Simulation summary

Q: What does DFT (r2SCAN) give for Lu2GeTe in I-42d (on the lattice of In2GeTe)?
A: The calculated Eg is 0.54 eV.

Q: What does DFT (PBEsol) give for HfTa2Cu3Zn6 in Cmm2?
A: The incompressibility is 135 GPa.

Q: What does GW (G0W0 from r2SCAN) give for GeI3 in R-3 (on the lattice of SiI3)?
A: The calculated direct band gap is 4.000 eV.

Q: What does MACE-MPA-0 (machine-learned potential) give for Sr4MgS5 in I4/mmm?
A: The E_f is -1.93 eV/atom.

Q: What does DFT (PBEsol) give for MgZn3Hg2S6 in P1?
A: The E_f is -0.71 eV/atom.

Q: What does PET-OMat-S (machine-learned potential) give for TiNi5 in Cmmm?
A: The isotropic shear modulus μ (Hill approximation) is 82.31 GPa, the E_Hill is 216.2 GPa, the Poisson's ratio from the Hill-averaged bulk and shear moduli is 0.313, the longitudinal wave speed cL in a polycrystal is 6.037 km/s, the shear sound speed (polycrystalline) is 3.149 km/s and the Debye temperature from elastic constants is 466.3 K.

Task: estimate the DFT (r2SCAN) result for Ti3Cu4 in I4/mmm (-1.6% uniaxial strain along [001]).
Answer: DOS near EF (about ±0.2 eV) 0.392 states/eV per atom, degree of spin polarisation around EF -8.14 %, max. atomic spin moment ms 0.382 μ_B, strain energy 1.896 meV atom⁻¹ and axial stress under uniaxial loading (tensile positive) -2.523 GPa
In experiments on unstrained Ti3Cu4 (I4/mmm), the ordered moment is 0.17 μB (single crystal, for Ti, 5 K, single-crystal neutron diffraction).

Task: estimate the rVV10 result for oxygen (O) in P41212 (under 6 GPa pressure).
Answer: net magnetization 0.97 μB/atom

Task: estimate the PET-OMat-S (machine-learned potential) result for LaRhPdSbAs in P4/nmm (-4.5% (001) biaxial strain).
Answer: atomic volume 20.2 Å³ per atom

Task: estimate the PET-OMat-S+D3(BJ) (machine-learned potential) result for Sn3Si3N8 in C2.
Answer: Debye temperature from elastic constants 539.6 K

Task: estimate the MACE-MPA-0 (machine-learned potential) result for TiTaWCo in F-43m.
Answer: longitudinal wave speed cL in a polycrystal 4.975 km/s, shear sound speed (polycrystalline) 2.450 km/s and Debye temperature from elastic constants 330.6 K

Q: What does rev-vdW-DF2 give for V2Sn3S2Se8 in P3m1 (using the Ta2Sn3S2Se8 cell parameters)?
A: The DOS near EF (about ±0.4 eV) is 0.461 states/eV per atom, the degree of spin polarisation around EF is 65.90 % and the max. atomic spin moment ms is 1.311 μ_B.

Q: What does GLLB-SC give for germyl chloride (GeH3Cl) in Cmc21 (under 2 GPa pressure)?
A: The CBM effective mass is 0.58 m₀.

Q: What does DFT (r2SCAN) give for Sc6NiPt3Cu6 in P-6 (at 6 GPa)?
A: The atomic volume is 16.0 Å³ per atom.

Q: What does DFT (PBEsol) give for NiZnC6N6 in Fm-3m?
A: The atomic volume is 19.2 Å³ per atom.

Task: estimate the DFT (PBEsol) result for La2ScAlO6 in I4/m.
Answer: atomic volume 11.9 Å³ per atom

Task: estimate the rVV10 result for PbRuO3 in P21/m (under 2 GPa pressure).
Answer: atomic volume 13.4 Å³ per atom

Task: estimate the DFT (r2SCAN) result for ZrWO4 in I41/amd.
Answer: DOS near EF (about ±0.4 eV) 0.637 states/eV per atom

Q: What does DFT (r2SCAN) give for TlSe-type InGaSe2 ([110] axis strained uniaxially by +1.6%)?
A: The strain energy is 0.700 meV atom⁻¹ and the axial stress under uniaxial loading (tensile positive) is 0.534 GPa.

Task: estimate the HSE12s result for Mg3Cd2ZnTe6 in P-4m2.
Answer: calculated direct band gap 2.394 eV

Task: estimate the DFT-LDA result for Cs3ClBr2 in P-3m1.
Answer: incompressibility 18 GPa

Q: What does DFT-LDA give for Sc2TiPd in P4/mmm?
A: The atomic volume is 17.8 Å³ per atom.

Task: estimate the TASK result for Rb3K2LiAs2 in R-3m.
Answer: CBM effective mass 0.29 m₀

Q: What does hybrid DFT (HSE06) give for Al4N2AsSb in Pmm2 (+2% biaxial (100) strain at constant perpendicular cell length)?
A: The calculated Eg is 0.00 eV.

Task: estimate the hybrid DFT (HSE06) result for pyrochlore indium disilicate (+1% (001) biaxial strain).
Answer: calculated Eg 3.63 eV

Q: What does SCAN+rVV10 give for nickel germanide (NiGe) in P63/mmc?
A: The atomic volume is 13.4 Å³ per atom.
In the lab, NiGe (Pnma) shows a volume of 13.40 Å³/atom (diffraction).

Task: estimate the r2SCAN+D3(BJ) result for NbOBr2 in C2.
Answer: atomic volume 22.9 Å³ per atom

Task: estimate the DFT (r2SCAN) result for Mn4FeRu3Ni4In4 in P-43m.
Answer: E_f -0.08 eV/atom

Q: What does DFT (PBEsol) give for NaYIn2Cl6 in R3 (remark: doubtful)?
A: The directionally averaged hole effective mass (harmonic mean) is 3.802 m₀.

Task: estimate the DFT (PBEsol) result for scheelite-type YVO4 in I41/a (-1.5% uniaxial strain along [001]) (remark: doubtful).
Answer: directionally averaged hole effective mass (harmonic mean) 2.098 m₀

Task: estimate the hybrid DFT (HSE06) result for cesium manganese iodide (CsMnI3) in Pm-3m.
Answer: E_f -1.28 eV/atom

Q: What does DFT (PBEsol) give for CaK2I4 in C2/m (using the CaTl2I4 cell parameters)?
A: The shear sound speed (polycrystalline) is 1.377 km/s and the Debye temperature from elastic constants is 133.7 K.